Fe₂Pd₃Ni₇ [Cmmm] was studied in PBEsol+DMFT, where its calculated band gap E_g equals 0.0 eV.
Within r²SCAN+SOC, Zn_Ag (site 3 of 6) in Ag₂Cu [P3m1] (1 in 24) is found to have an electronic DOS in a window of about ±0.4 eV centered on the Fermi energy of 0.261 states/eV per atom.
Within DFT (LDA), Se substituting for Bi in RbGaBiH [P3m1] (1 in 9) (remark: doubtful: it includes the strain energy of another functional's geometry) is found to have a substitution energy of -0.6 eV.
Au_Hg (site 1 of 3) in BeHg₅Te₆ [Cm] (1 in 15) was studied in r²SCAN+D3(BJ)-ATM, where its substitution energy equals 0.7 eV.
The (101̄0) surface of NiCuSb₂ [P3̄m1] (3.5 Å film) was studied in DFT-r2SCAN (remark: doubtful), where its work function φ equals 4.9 eV.
Ru₂AuAl₃ [P4/mmm] was studied in MS0, where its calculated band gap E_g equals 0.0 eV.
A freestanding sheet of ordered SnS₁.₂Se₀.₈ [C2/m] (2 layers) was studied in HISS, where its calculated direct band gap equals 2.091 eV. Experimentally, bulk SnS1.2Se0.8 (alloy, P-3m1) has an optical gap of 1.71 eV (300 K, piezoreflectance).
Within r²SCANh, Fe_V in VP₂O₇ [C2/c] (1 in 4) (remark: doubtful) is found to have a calculated maximum bandgap in the neighbourhood of the Fermi energy of 1.152 eV.
The (100) surface of V₃Mo₄ [I4/mmm] (7.6 Å film) was studied in DFT (LDA) (remark: doubtful: it includes the strain energy of another functional's geometry), where its surface energy γ equals 3.7 J/m^2.
The (110) surface of Sc₂Cu₂Sn [Cmmm] (11.9 Å film) was studied in r²SCAN+SOC, where its surface energy γ equals 1.6 J/m^2.
Si substituting for As in Pd3As [P1] (1 in 8) was studied in DFT-r2SCAN, where its lattice parameter a equals 4.833 Å, its unit-cell edge length b equals 7.501 Å, its c lattice constant equals 7.480 Å, its average bond length at the dopant site (9 nearest neighbors) equals 2.489 Å and its relative change in mean atomic volume equals -0.782 %.
Within N12, SiGeC2 [Pmn21] is found to have an electron effective mass of 0.38 m_e.
Neutral Va_Te in CuHg₂GaTe₄ [I4̄] (32-atom cell, from the pure elements) was studied in DFT-PBEsol (remark: doubtful), where its E_f equals 1.8 eV.
MgHfZr₆ [P4/mmm] was studied in DFT-r2SCAN, where its electronic DOS in a window of about ±0.4 eV centered on the Fermi energy equals 1.158 states/eV per atom.
Within DFT-r2SCAN, the (112̄0) surface of YCo₂Zn [R3m] (8.0 Å film) is found to have a net magnetization of 0.6 Bohr magnetons per atom.
In2SbAsS6Se2 [P1] was studied in DFT-PBEsol (remark: doubtful), where its direction-averaged hole mass m_h (harmonic mean) equals 1.094 m_e.